[r²SCAN] monoclinic InGaO3 (C2/m): magnetic moment = 0.0 μB/atom
[r²SCAN] NpRu2Al (Fm-3m): volume per atom = 16 Å3/atom
[r²SCAN] calcium imide (Pnma, No. 62): mass per unit volume = 2.68 g/cm³, formation energy ΔEcp relative to the most competing phases = 32 meV atom⁻¹, E_coh per atom = 3.96 eV per atom
[r²SCAN+U+rVV10] CaMn2(OH)8 (I4_1/a, No. 88): magnetic moment = 0.0 μB/atom
[HSE06] lithium aluminum disulfide (F-43m, No. 216): theoretical minimum direct energy gap = 1.21 eV
[r²SCAN] LiBeAs (R3m, No. 160): ΔEf = -0.5 eV per atom
[r²SCAN] potassium ferrate (C2/m, No. 12): magnetic moment = 0.0 μB/atom
[r²SCAN] BiReO4(TeO3) (Pmn2_1, No. 31): magnetic moment = 0.0 μB/atom
[r²SCAN+U+rVV10] V3O5F (Pm, No. 6): ΔEf = -2.6 eV per atom
[r²SCAN linear response, Monte Carlo] Ba3Re2O7 (I4/mmm): Néel temperature from linear-response theory = 789 K
[r²SCAN] KTlGe2I6 (Fm-3m, No. 225): mass per unit volume = 4.73 g/cm³, formation energy ΔEcp relative to the most competing phases = 73 meV atom⁻¹, E_coh per atom = 2.43 eV per atom
[r²SCAN+rVV10] NbOTe (P4/nmm): energy of the lowest non-ferromagnetic order relative to the ferromagnetic state = -8.1 meV per magnetic atom
[PBEsol+DMFT at 600 K, paramagnetic] LiVOF (P4/mmm, No. 123), double counting: following, kelvin: 600: paramagnetic DMFT band gap = 2.9 eV, maximum single-axis long-lived local moment of the paramagnetic phase from DMFT = 2.9 μ_B, largest DMFT instantaneous local moment m_inst along the spin quantisation axis = 2.98 μ_B
[r²SCAN] NaNiO2 (P2/c): volume per atom = 10 Å3/atom; vs experiment: NaNiO2 (C2/m): volume 9.98 Å³/atom (diffraction)
[r²SCAN+U+rVV10] PbCoCl4 (I-42d, No. 122): volume per atom = 27 Å3/atom
[HSEsol] Cs2MgPt2Se4 (Fmmm, No. 69): ΔEf = -1.0 eV per atom
[HSE06] TlCa2LuO5 (Cmc21): theoretical band gap Eg = 3.1 eV
[HSE06] W3TeSe2S3 (Cm): theoretical band gap Eg = 1.5 eV
[r²SCAN+U] K3CoO2(O2) (Pmmm): mass per unit volume = 2.48 g/cm³, formation energy ΔEcp relative to the most competing phases = 226 meV atom⁻¹
[r²SCAN+rVV10] Ba2AsBr (R-3m, No. 166): volume per atom = 38 Å3/atom
[GGA-PBE] CePt2Al2 (P4/nmm, No. 129): largest atomic magnetic moment = 0.69 μ_B, magnetisation μ0M = 0.00 T, magnitude of the spin polarisation P at the Fermi energy = 0.0 %, energy of the lowest non-ferromagnetic order relative to the ferromagnetic state = -3 meV per magnetic atom
[HSE06] Tl2Hg2PdCl8 (C2/m, No. 12): theoretical band gap Eg = 2.9 eV
[diffusion Monte Carlo on cohesion (with LDA's fixed nodes)] antifluorite beryllium carbide: DMC cohesive energy = 5.05 eV per atom; vs experiment: cohesive energy 5.12 eV per atom (cubic, atomization energy from thermochemical data at 298 K)
[DD-r²SCANH with spin-orbit coupling] RbLiHfF6 (F-43m): theoretical band gap Eg = 13.7 eV
[r²SCAN] HfCoSi (Pnma, No. 62): mass per unit volume = 10.25 g/cm³, formation energy ΔEcp relative to the most competing phases = -50 meV atom⁻¹, E_coh per atom = 6.06 eV per atom, DOS(EF) = 0.40 per eV per atom
[HSE06] Cu2Ga4Te7 (C2, No. 5): theoretical band gap Eg = 1.4 eV; vs experiment: Cu2Ga4Te7 (sphalerite, F-43m): optical gap 1.04 eV (300 K, absorption)
[r²SCAN] Ca2C3 (C2/m, No. 12): ΔEf = -0.3 eV per atom
[r²SCAN+rVV10] Au2ReBr6 (P-1, No. 2): magnetic moment = 0.0 μB/atom
[HSE06] Li3Y2As2P (R3m, No. 160): theoretical band gap Eg = 0.2 eV
[HSE06] K4HgAs2 (R-3m, No. 166): theoretical minimum direct energy gap = 1.43 eV
[r²SCAN+U+rVV10] Rb2MnICl3 (I4mm): theoretical band gap Eg = 4.3 eV
[r²SCAN] KBeAsO4 (P6_3, No. 173): magnetic moment = 0.0 μB/atom